DFT-r2SCAN predicts that the ordered La₄Sn₀.₂₅Si₂.₇₅ (121) surface (#81) has a surface energy γ of 0.97 J/m2.

DFT-r2SCAN gives UCoAl₄ (#189) a maximum local magnetic moment of 2.04 μB, a magnetization of 0.00 T, an absolute spin polarisation at the Fermi level of 0.00 % and an energy by which FM order is favored over the best competing order of -15 meV per magnetic atom.

DFT-r2SCAN gives the (10-10) surface of V4AlC3 MAX phase (P63/mmc) a surface energy γ of 2.14 J/m2.

r2SCAN+rVV10 predicts that Cs₂HfSe₃ (#63) has a computed energy band gap of 1.89 eV.

r2SCAN, Reuss's bound at 300 K predicts that Zr5C3N2 (R-3m) has a B_R (300 K, r2SCAN) of 234.9 GPa.

DFT-r2SCAN gives delafossite CuRhO₂ (#166) an E_form of -0.81 eV/atom.

DFT-r2SCAN gives the La₃Sn₄ (114) surface (#63) an electron work function of 3.46 eV.

DFT-r2SCAN predicts that LaPO₄ (#14) has a modulus of rigidity of 54 GPa and an E of 139 GPa. When it is measured, the shear modulus is 51 GPa (polycrystal) and the Young's modulus is 151 GPa (polycrystal).

r2SCAN+rVV10 predicts that Ca8N5 (F-43m) (remark: the magnetic order is undecided) has a net magnetic moment μ of 0.08 μB/atom.

learned potential, on a structure that it relaxed and DFT didn't predicts that the Zr₂ZnAs (011) surface (#11) has a ML-potential ΔE_ads(CO) on the ML-relaxed, not DFT-relaxed, structure of -1.96 eV.

r2SCAN+rVV10 predicts that PbNb12Se16 (P-1) has a mean atomic volume of 20.9 Å³ per atom.

DFT-r2SCAN gives TiMo₂C₂ (#15) a net magnetic moment μ of 0.00 μB/atom.

DFT-r2SCAN gives the Ta₁₁RuSi₂₄ (211̄) surface (#5) a surface energy γ of 2.00 J/m2.

DFT-r2SCAN predicts that the Th₂Ge (332) surface (#140) has a surface energy γ of 1.34 J/m2.

DFT-r2SCAN gives GaNbO₄ (#65) a net magnetic moment μ of 0.00 μB/atom.

r2SCAN+rVV10 gives CaCu6Ge2 (P4/mmm) a particle elongation (Gibbs–Wulff construction) of 1, a flatness of the equilibrium crystal shape of 1.233, a Wulff area fraction of the main facet family of 23 %, a weighted surface energy γ̄ (Wulff shape) of 1.46 J/m2, a formation energy of a 5 nm nanoparticle of -0.020 eV/atom and a sphericity of the Wulff shape of 0.97.

r2SCAN+rVV10 predicts that the Y₂CuSb₄ (112) surface (#115) has a surface energy γ of 0.97 J/m2.

DFT-r2SCAN predicts that CaNi₄Zn (#65) has a modulus of rigidity of 63 GPa and an E of 162 GPa.

DFT-r2SCAN gives Sr3OTe2 (Pnma) an E_form of -2.30 eV/atom.

HSE06 with spin-orbit coupling gives antifluorite Li₂Se a HSE06 direct–fundamental gap difference including SOC of 0.56 eV and a HSE06 band gap reduction due to spin-orbit coupling of 0.14 eV.

r2SCAN+rVV10 predicts that LaSe₂ (#14) has a hydrogenic donor ionization energy E_D of 9.7 meV, a donor Bohr radius of 28.3 Å and an ε_static (point-charge screening) of 26.4.

DFT-r2SCAN predicts that the RuGa₂ (311) surface (#70) has a surface energy γ of 1.68 J/m2.

DFT-r2SCAN predicts that HfTi₄Bi₄ (#87) has an E_form of -0.25 eV/atom.

DFT-r2SCAN predicts that RhPt₂ (#71) has a D_calc of 18.29 g/cm^3, an energy relative to competing phases of -2 meV per atom, a cohesive energy E_c of 5.63 eV/atom and a density of states at the Fermi level of 1.10 per eV per atom.

DFT-HSE06 gives Sb₃Se₂ (#12) a computed energy band gap of 0.41 eV.

G0W0@r2SCAN predicts that wolframite-type ScTaO₄ (#13) has a computed G₀W₀ gap of 6.37 eV.

DFT-r2SCAN gives Ba₅Ga₆O₁₄ (#36) a computed direct gap E_g^dir of 3.59 eV.

DFT-HSE06 gives ScSbS₃ (#160) a computed energy band gap of 1.69 eV.

DFT-r2SCAN gives Cu₂Ga₂TeS₃ (#5) a computed energy band gap of 0.98 eV.

r2SCAN+rVV10 gives Ag₈Hg₁₆In₇RhSe₃₂ (#1) a mean atomic volume of 27.8 Å³ per atom.

the study of adsorption in HSE06 (starting from r2SCAN's structures) gives the BeGeAsP (010) surface (#9) a CO adsorption energy (HSE06) of -0.66 eV.

DFT-HSE06 predicts that AgCuZnSnTe4 (I-4) has a computed direct gap E_g^dir of 0.96 eV and a computed SOC-corrected band gap of 0.70 eV.